Formula; Symmetry; Case; Theory; Remark; Work function [eV]; lab value
RuPdZnGa; F-43m; (110) surface, 4.2 Å film; r²SCAN; -; 4.7; -
Zr2Nb; P4/nmm; (001) surface, 11.3 Å film; r²SCAN; -; 3.2; -
D024 TiNi₃(0001); -; thickness t = 14.4 Å; PBEsol; -; 5.1; -
Mn3Pt; Pm-3m; (311) surface, 6.5 Å film; BEEF-vdW; doubtful; 4.4; -
MnNi₂(001); I4₁/amd, No. 141; thickness t = 16.2 Å; HSEsol; -; 4.5; -
simple hexagonal graphite (C); -; 2D sheet, 4 ML; PBEsol; doubtful; 4.3; C (P63/mmc): work function = 4.8 eV (film, 7 layers, Kelvin probe force microscopy in ultra-high vacuum)
Y₃Ni₂Si₂(100); Immm, No. 71; thickness t = 10.0 Å; r2SCAN+rVV10; -; 3.7; -
Pd2Au2Ag3; C2/m; (110) surface, 3.7 Å film; r2SCAN+SOC; -; 4.6; -
HfPt₃Pd₄(010); Immm, No. 71; thickness t = 4.0 Å; r²SCAN; -; 4.9; -
Ru₃Co(101̄0); P6₃/mmc, No. 194; thickness t = 9.1 Å; PBEsol; -; 5.0; -
Ni3In4; C2/m; (110) surface, 11.6 Å film; r2SCAN+rVV10; -; 4.3; -
CaAu₃Sn₃(010); P2₁/m, No. 11; thickness t = 9.4 Å; r2SCAN+SOC; -; 4.2; -
ZrAu2Al2; -; (100) film, about 8 Å thick, with Sn for the outermost Al; PBEsol; -; 4.7; -
RuCu₅(100); C2/m, No. 12; thickness t = 7.7 Å; PBEsol; -; 4.8; -
Hf2VPt; P4/mmm; (110) surface, 6.9 Å film; optB86b-vdW; -; 4.3; -
YPt₂Pd₃(0001); R3̄m, No. 166; thickness t = 21.1 Å; vdW-DF3-opt1; -; 4.4; -